First-principles data

At the HSE12 level, Sc2Au2SnGe (space group P-4m2) shows a computed VBM–CBM gap of 0.5 eV.
At the HISS level, Ge₁₃C (space group I-4m2) ((001)-plane biaxial strain: +2%, cell clamped out of plane) (remark: doubtful) shows a computed VBM–CBM gap of 0.3 eV.
According to PBEsol, In₄NAs₃ (space group Amm2) ((001)-plane biaxial strain: -2.25%, cell clamped out of plane) has a computed VBM–CBM gap of 0.0 eV.
At the DD-PBE0 level, BaScAgTe₃ (space group Cmcm) shows a computed VBM–CBM gap of 0.9 eV.
At the HSE06 level, In3AlPAs3 (space group Pmm2) (at 2 GPa) shows a computed VBM–CBM gap of 1.2 eV.
At the rVV10 level, ordered YSc₀.₅In₀.₅N₂ (space group Cmmm) (uniaxial strain ∥ [010]: -2%) shows a computed VBM–CBM gap of 0.8 eV.
At the r2SCAN level, V₂CN (space group P-6m2) shows a computed VBM–CBM gap of 0.0 eV.
At the GW (G0W0 from HSE06) level, CdSiO₃ (space group R-3) shows a computed VBM–CBM gap of 4.9 eV. Measurements on CdSiO3 (P21/c) find a band gap of 5.1 eV (powder, 10 K, synchrotron UV-VUV luminescence excitation edge).
According to LDA, ordered SnPbS₁.₅Se₀.₅ (space group Pmmm) has a computed VBM–CBM gap of 0.0 eV.
At the SG4 level, Cu₃Zn₂Al (space group Cmmm) (using the Au₃Zn₂Al cell parameters) shows a computed VBM–CBM gap of 0.0 eV.
At the HISS level, TiMo₂TaSi₄ (space group Pmm2) shows a computed VBM–CBM gap of 0.0 eV.
According to SCAN, ordered In₀.₆Al₀.₄P₀.₆As₀.₄ (space group Imm2) has a computed VBM–CBM gap of 1.2 eV.
At the optB86b-vdW level, Ga₆P₂As₃Sb (space group P3m1) shows a computed VBM–CBM gap of 0.0 eV.
According to HSE06, β-FeB (space group Pnma) has a computed VBM–CBM gap of 0.0 eV. When FeB (Pnma) is measured, the band gap is 0 eV (a metal, no gap).
According to GLLB-SC, ordered Cd₀.₅Hg₀.₂₅Zn₀.₂₅Se₀.₂₅S₀.₇₅ (space group Pmm2) has a computed VBM–CBM gap of 1.5 eV.
At the DD-RSH-CAM level, CsLi2RhCl6 (space group R-3) shows a computed VBM–CBM gap of 6.4 eV.
At the r2SCAN level, RbBaSrO₆I (space group R3) shows a computed VBM–CBM gap of 2.9 eV.
At the HSE06 level, MgScIrSn (space group F-43m) shows a computed VBM–CBM gap of 1.0 eV.
At the rev-vdW-DF2 level, FeSi (space group Pm-3m) (+1% (111) biaxial strain) shows a computed VBM–CBM gap of 0.0 eV. When unstrained FeSi (P213) is measured, the band gap is 0.06 eV (electrical transport).
At the HISS level, ordered In₀.₂₅Al₀.₇₅Sb (space group Amm2) shows a computed VBM–CBM gap of 1.7 eV.
According to HSE06, Al₆GaP₃As₄ (space group R3m) has a computed VBM–CBM gap of 1.8 eV.
According to HSE06, Fr₂WOCl₅ (space group I4mm) ((001)-plane biaxial strain: +3%, cell clamped out of plane) has a computed VBM–CBM gap of 0.0 eV.
According to HISS, ordered In₀.₂Ga₀.₆Al₀.₂N (space group R3m) (-1.6% (0001) biaxial strain) has a computed VBM–CBM gap of 2.8 eV.
According to PBEsol, Zr4AlC2P (space group P-6m2) has a computed VBM–CBM gap of 0.0 eV.